First-principles data

We ran HSE06 on a 2D sheet of triclinic MgGeF₄ [P1, no. 1] (2L) and found that its electron affinity is 1.6 eV.

When the tetragonal CsO₄Br(001) surface [I4₁/amd, no. 141] (thickness t = 11.1 Å) is calculated with HSE06, the electron affinity is 2.6 eV.

When the (100) surface of GeO2 [C2/m] (13.7 Å film) is calculated with HISS, the electron affinity is 5.2 eV.

We ran HSE06 on the monoclinic ordered Cs₀.₄Li₀.₆At(010) surface [C2/m, no. 12] (thickness t = 7.2 Å) and found that its electron affinity is 2.0 eV.

When the orthorhombic RbTl₂F₇(100) surface [Cmmm, no. 65] (thickness t = 13.8 Å) is calculated with HSE06, the electron affinity is 6.0 eV.

When the tetragonal ordered AlP₀.₅As₀.₅(110) surface [I4̄2d, no. 122] (thickness t = 5.9 Å) is calculated with HISS, the electron affinity is 4.9 eV.

We ran HSEsol on the (010) surface of HgZn2Te3 [Cc] (6.6 Å film) and found that its electron affinity is 3.6 eV.

When the rhombohedral KGdS₂(112̄0) surface [R3̄m, no. 166] (thickness t = 8.1 Å) is calculated with r2SCAN, the electron affinity is 2.1 eV.

We ran r2SCAN+D3(BJ)-ATM on the monoclinic RbNaCdO₂(001) surface [C2/c, no. 15] (thickness t = 4.8 Å) and found that its electron affinity is 1.3 eV.

When the monoclinic GaAl₂N₃(100) surface [C2/m, no. 12] (thickness t = 6.2 Å) is calculated with r2SCAN+D3(BJ), the electron affinity is 2.6 eV.

We ran mBEEF on a 2D sheet of trigonal HgGaTeI [P3m1, no. 156] (3L) (remark: doubtful) and found that its electron affinity is 4.0 eV.

When the orthorhombic Rb₂PdN₂O₄Cl₂(100) surface [Cmce, no. 64] (thickness t = 7.6 Å) is calculated with PBEsol, the electron affinity is 3.3 eV.

We ran optB88-vdW on a thin (010)-oriented layer of IrAsTe (roughly 12 Å in thickness, outermost Te sites occupied by S) and found that its electron affinity is 4.8 eV.

When the monoclinic Cu₂ZnSiS₃Te(010) surface [Cm, no. 8] (thickness t = 11.3 Å) is calculated with LDA, the electron affinity is 3.8 eV.

We ran LDA on the trigonal MgCd₂STe₂(112̄0) surface [P3m1, no. 156] (thickness t = 11.0 Å) and found that its electron affinity is 4.2 eV.

When a sheet of Li2H6PtO6 [P-3] (2 layers) is calculated with HSEsol, the electron affinity is 0.8 eV.

We ran vdW-DF-cx on the trigonal LaMnSbO₆(112̄0) surface [P312, no. 149] (thickness t = 5.1 Å) and found that its electron affinity is 4.8 eV.

Experimentally, CdTe (F-43m) has an electron affinity of 4.28 eV. We ran r2SCAN on the (10-10) surface of wurtzite CdTe [P63mc] (15.8 Å film) and found that its electron affinity is 4.0 eV.

We ran HSE06+D3(BJ) on a sheet of PtPd2Te3Se3 [R3] (1 layer) (remark: doubtful: this k-mesh is coarse for a metal) and found that its electron affinity is 4.0 eV.

We ran PBEsol on a 2D sheet of ZrSe₂I₂ and found that its electron affinity is 4.5 eV.

When a 2D sheet of TiSn₂Pt₂Se₁₀ is calculated with HSE12, the electron affinity is 5.2 eV.

We ran LDA on the orthorhombic LaSe₂(100) surface [Immm, no. 71] (thickness t = 8.6 Å) and found that its electron affinity is 4.3 eV.

When the (100) surface of MgZn2S3 [Cmc21] (5.8 Å film) is calculated with LAK, the electron affinity is 3.2 eV.

We ran HSE06 on the (001) surface of BiF2Cl [Cmcm] (7.2 Å film) and found that its electron affinity is 4.3 eV.